DFT results

Task: estimate the HSE06 result for zirconium on the tantalum site (site 2 of 3) in ordered Ta<sub>1.5</sub>Nb<sub>1.5</sub>WC<sub>2</sub> (space group P3m1) (1-in-12 replacement).
Answer: ΔE<sub>sub</sub> 0.1 eV

Q: What does HSE12 give for ordered MoS<sub>1.75</sub>Te<sub>0.25</sub> (space group P3m1)?
A: The calculated maximum bandgap in the neighbourhood of the Fermi energy is 0.514 eV and the calculated occupied-unoccupied gap is 0.514 eV.

Q: What does TM give for Au<sub>5</sub>PdCa<sub>6</sub> (space group Cmmm)?
A: The density of electronic states g(E) within roughly 0.4 eV on either side of the Fermi level is 0.566 states/eV per atom.

Task: estimate the HSE06 result for ruthenium on the tin site in columbite-type stannic oxide (1-in-8 replacement).
Answer: calculated maximum bandgap in the neighbourhood of the Fermi energy 2.018 eV, calculated occupied-unoccupied gap 2.018 eV and net spin magnetization integrated over the cell 2 Bohr magnetons
When SnO2 (Pbcn) is measured, the band gap is 3.74 eV (film, optical transmission).

Q: What does AM05 give for BiBaLiCl<sub>6</sub> (space group P312) (remark: doubtful: it includes the strain energy of another functional's geometry)?
A: The ΔE<sub>f</sub> is -1.7 eV per atom.

Q: What does HSE06 give for the (100) facet of PbSr<sub>4</sub>S<sub>5</sub> (space group I4/mmm) (film thickness 6.3 Å)?
A: The calculated VBM–CBM gap is 0.6 eV.

Task: estimate the PBEsol result for a neutral vacant oxygen site (site 2 of 4) in NbHf<sub>2</sub>VO<sub>8</sub> (space group Cmm2) (24-site supercell).
Answer: density of electronic states g(E) within roughly 0.4 eV on either side of the Fermi level 0.356 states/eV per atom, DOS spin polarization near E<sub>F</sub> 85.91 %, net spin magnetization integrated over the cell 6 Bohr magnetons and maximum site-projected spin moment 2.185 Bohr magnetons

Q: What does WC give for phosphorus on the sulfur site (site 2 of 5) in ordered Mg<sub>0.2</sub>Cd<sub>0.8</sub>S (space group Cm) (1-in-15 replacement) (remark: doubtful)?
A: The net spin magnetization integrated over the cell is 1 Bohr magnetons.

Task: estimate the HSE06 result for the neutral helium interstitial in BiInMg<sub>14</sub> (space group P-6m2) (48-atom supercell, referenced to the pure elements) (remark: doubtful: it includes the strain energy of another functional's geometry).
Answer: formation energy E<sub>f</sub> 1.8 eV

Task: estimate the vdW-DF-cx result for the (11-20) facet of MoV<sub>6</sub> (space group R-3) (film thickness 11.1 Å).
Answer: density of electronic states g(E) within roughly 0.2 eV on either side of the Fermi level 1.515 states/eV per atom

Task: estimate the PET-OMat-S (machine-learned potential) result for the (101) facet of CoMn<sub>8</sub> (space group I4/mmm) (film thickness 9.4 Å).
Answer: E<sub>surf</sub> 2.7 J m-2

Task: estimate the r2SCAN result for palladium on the platinum site in Zn<sub>3</sub>Pt (space group I4/mmm) (1-in-9 replacement).
Answer: lattice constant a 3.741 Å, c lattice constant 7.960 Å, mean dopant–neighbour distance over the 12 closest atoms 2.704 Å and per-atom volume change ΔV/V<sub>0</sub> -0.033 %

Task: estimate the WC result for scandium(III) telluride (space group P2<sub>1</sub>/m) (remark: doubtful: the gap is so narrow that the bands may be inverted).
Answer: electron effective mass m* 0.65 m_0

Q: What does HSEsol give for the (010) facet of Mo<sub>3</sub>Ti (space group Cmmm) (film thickness 4.5 Å) (remark: doubtful: it includes the strain energy of another functional's geometry)?
A: The E<sub>surf</sub> is 3.0 J m-2.

Task: estimate the PBEsol result for a neutral vacant titanium site in Al<sub>6</sub>CuTi (space group Cmmm) (32-site supercell).
Answer: density of electronic states g(E) within roughly 0.4 eV on either side of the Fermi level 0.410 states/eV per atom

Q: What does v2-sregTM give for Hg<sub>2</sub>Zn<sub>2</sub>Cd<sub>2</sub>S<sub>3</sub>Se<sub>3</sub> (space group Cm)?
A: The E<sub>onset</sub> (α = 10 μm⁻¹) is 2.307 eV, the R at 589 nm is 24.51 %, the real part of the complex refractive index at 589 nm is 2.914, the optical extinction coefficient at a wavelength of 589 nm is 0.349, the real part of the complex refractive index at 193 nm is 1.857 and the optical extinction coefficient at a wavelength of 193 nm is 1.693.